DFT results

Within r²SCAN, the vanadium rhenium carbide V2Re2C (space group P-3m1) is found to have an atomic volume of 12.2 A^3/atom.
B10C6Sc5Ti6 (space group P-3m1) was studied in r2SCAN+rVV10, where its atomic volume equals 10.1 A^3/atom.
B8BeC2Ti7 (space group P-3m1) was studied in r²SCAN, where its atomic volume equals 9.5 A^3/atom.
KYC3 (space group Pmmn) was studied in r²SCAN, where its atomic volume equals 18.5 A^3/atom.
Within r²SCAN, the radium lanthanum iron oxide RaLaFe2O5 (space group Pbam) is found to have an atomic volume of 13.9 A^3/atom.
Within r²SCAN, the titanium tungsten osmium boride Ti5WOsB6 (space group C2/m) is found to have an atomic volume of 10.6 A^3/atom.
Ni3ZnAl6 intermetallic (space group P-3m1) was studied in r²SCAN, where its atomic volume equals 14.1 A^3/atom.
BeGeN2 (space group P3m1) was studied in r2SCAN+rVV10, where its atomic volume equals 8.5 A^3/atom.
Within r²SCAN, Pt3InSn intermetallic (space group R-3m) is found to have an atomic volume of 19.1 A^3/atom.
the calcium bismuth oxide Ca4Bi2O9 (space group P6_3/m) was studied in r²SCAN, where its atomic volume equals 16.0 A^3/atom.
the scandium zinc nitride Sc6Zn2N (space group R-3) was studied in r²SCAN, where its atomic volume equals 18.9 A^3/atom.
Within r²SCAN, the zirconium niobium oxide Zr3NbO (space group Pm-3m) is found to have an atomic volume of 18.1 A^3/atom.
Within r²SCAN, the silver titanium niobium telluride AgTi2NbTe6 (space group C2/m) is found to have an atomic volume of 27.9 A^3/atom.
Within r²SCAN, calcium hafnate (CaHfO3) (space group R3c) is found to have an atomic volume of 13.0 A^3/atom.
Within r²SCAN, As2MgMn2O2Sr2 (space group I4/mmm) is found to have an atomic volume of 17.7 A^3/atom.
Within r²SCAN, the erbium iridium boride ErIr3B2 (space group P6/mmm) is found to have an atomic volume of 13.2 A^3/atom. When ErIr3B2 (C2/m) is measured, the volume is 13.11 Å³/atom (diffraction).
NbW9 intermetallic (space group R-3m) was studied in r²SCAN, where its atomic volume equals 16.1 A^3/atom.
Within r²SCAN, NbO-type tungsten mononitride is found to have an atomic volume of 11.5 A^3/atom. In experiments on WN (P-6m2), the volume is 10.23 Å³/atom (diffraction).
Within r²SCAN, Ta2Ni3Zn intermetallic (space group P6_3/mmc) is found to have an atomic volume of 13.1 A^3/atom.
Within r²SCAN, indium tellurate (In2TeO6) (space group P4_2/mnm) is found to have an atomic volume of 12.4 A^3/atom.
Within r²SCAN, the vanadium zinc gallium carbide V16Zn5Ga3C6 (space group P-6m2) is found to have an atomic volume of 12.3 A^3/atom.
Within r²SCAN, the potassium lanthanum zirconium oxide K2La2ZrO6 (space group Cmcm) is found to have an atomic volume of 18.9 A^3/atom.
WMo3Si8 (space group P4/mmm) was studied in r²SCAN, where its atomic volume equals 13.4 A^3/atom.
Within GGA-PBEsol, the tungsten ruthenium carbide W6RuC7 (space group P-6m2) is found to have an atomic volume of 10.2 A^3/atom.
Within r²SCAN, the tungsten oxide W3O7 (space group P3) is found to have an atomic volume of 11.3 A^3/atom.
Within r²SCAN, the titanium nickel germanide TiNi9Ge2 (space group P-3m1) is found to have an atomic volume of 11.1 A^3/atom.
Ti2WCo intermetallic (space group P4/mmm) was studied in r²SCAN, where its atomic volume equals 14.6 A^3/atom.
Within r²SCAN, C2GeTa2Ti (space group P6_3mc) is found to have an atomic volume of 12.8 A^3/atom.
Ca2PbHfO6 (space group P21/m) was studied in GGA-PBEsol, where its atomic volume equals 13.0 A^3/atom.
the tantalum tungsten carbide Ta3WC3 (space group R3m) was studied in r²SCAN, where its atomic volume equals 12.0 A^3/atom.
Within r²SCAN, the manganese iron boride Mn2FeB2 (space group Pmmn) is found to have an atomic volume of 9.0 A^3/atom.
PSbZn (space group P4_12_12) was studied in r²SCAN, where its atomic volume equals 25.3 A^3/atom.